| compound | space group | case | expt. | theory | average volume per atom [Å³ per atom] |
|---|---|---|---|---|---|
| ZrGeSi2O8 | C2 | - | - | r²SCAN | 16 |
| KLaZr2O6 | Pmma | +1.5% biaxial strain in the (001) plane | - | CHGNet 0.3.0 (machine-learned potential) | 15 |
| SiSn | Fm-3m | - | - | LDA | 21 |
| alpha-tin | Fd-3m | at p = 1 GPa | Sn (Fd-3m) at ambient pressure: volume = 34.19 Å³/atom (diffraction) | r²SCAN | 35 |